Calculated properties

Cs2CuF4 (Cmce, #64)
functional: r²SCAN
atomic volume: 19.5 Å³/atom

silica (SiO2) (I4/mcm, #140)
functional: HSE06
atomic volume: 13.9 Å³/atom
expt.: SiO2 (P3221): volume 12.55 Å³/atom (diffraction)

AgBiSn2Se4 (R-3m, #166)
functional: r2SCAN+rVV10
atomic volume: 25.9 Å³/atom

SrLaRu4As4 (P4/mmm, #123)
functional: r²SCAN
atomic volume: 19.5 Å³/atom

La3Zr2N5I2 (I4/mmm, #139)
functional: r²SCAN
atomic volume: 21.6 Å³/atom

Cu4TiSe4 (P-43m, #215)
functional: GGA-PBE
atomic volume: 20.2 Å³/atom

Cs2AgSb (Cmcm, #63)
functional: r²SCAN
atomic volume: 42.5 Å³/atom

Mg3Si2S7 (P1)
functional: HSEsol
atomic volume: 22.3 Å³/atom

La3BiO4Cl4 (P4mm)
functional: r2SCAN+D3
atomic volume: 19.1 Å³/atom

NaMnRuBr6 (P312, #149)
functional: r2SCAN+U+rVV10
atomic volume: 27.0 Å³/atom

Si3PH6 (I213)
functional: r²SCAN
atomic volume: 45.2 Å³/atom

Lu3O3(BO3) (P21/m, #11)
functional: GGA-PBE
atomic volume: 13.0 Å³/atom

PdB2S4 (P42/mnm, #136)
functional: r2SCAN+rVV10
atomic volume: 15.7 Å³/atom

Nb4SiTe2S2 (I4/mmm, #139)
functional: r2SCAN+rVV10
atomic volume: 20.3 Å³/atom

KCr2O3 (R-3m, #166)
functional: r²SCAN
atomic volume: 11.8 Å³/atom

Np4As2Te (I-42d, #122)
functional: GGA-PBE
atomic volume: 24.8 Å³/atom

LiNbO3 (I4/mcm)
functional: r²SCAN
atomic volume: 17.3 Å³/atom
expt.: LiNbO3 (R3c): volume 10.61 Å³/atom (293 K, diffraction)

NdCo4B4 (P42/n, #86)
functional: GGA-PBE
atomic volume: 10.5 Å³/atom
expt.: volume 10.61 Å³/atom (diffraction)

Ti3FeBe3Si2 (P-62m)
functional: GGA-PBE
atomic volume: 12.5 Å³/atom

YPd2Ga (Pnma, #62)
functional: GGA-PBE
atomic volume: 18.6 Å³/atom

LiNb4S8 (R3m, #160)
functional: r²SCAN
atomic volume: 19.5 Å³/atom

CaPu2O6 (C2/c)
functional: r²SCAN
atomic volume: 12.7 Å³/atom

CeNp3O8 (Cmmm, #65)
functional: r²SCAN
atomic volume: 13.3 Å³/atom

CdVF4 (P21/c, #14)
functional: r2SCAN+U
atomic volume: 13.7 Å³/atom

K2NaNi3O6 (C2/m, #12)
functional: r2SCAN+U
atomic volume: 11.1 Å³/atom

Mg3As2Cl12 (P3, #143)
functional: r2SCAN+rVV10
atomic volume: 25.8 Å³/atom

KHBPO5 (Cc, #9)
functional: r²SCAN
atomic volume: 12.3 Å³/atom

KF·2H2O (P4mm)
functional: r2SCAN+rVV10
atomic volume: 9.7 Å³/atom

Er2Re3Si3 (I4/m, #87)
functional: r²SCAN
atomic volume: 16.4 Å³/atom

KNaNb2O6 (Imm2)
functional: r²SCAN
atomic volume: 12.7 Å³/atom

zirconium nitride (ZrN) (P63/mmc, #194)
functional: r²SCAN
atomic volume: 12.1 Å³/atom
expt.: ZrN (Fm-3m): volume 11.99 Å³/atom (diffraction)

As3O3Br3 (P-31m, #162)
functional: r2SCAN+D4
atomic volume: 26.5 Å³/atom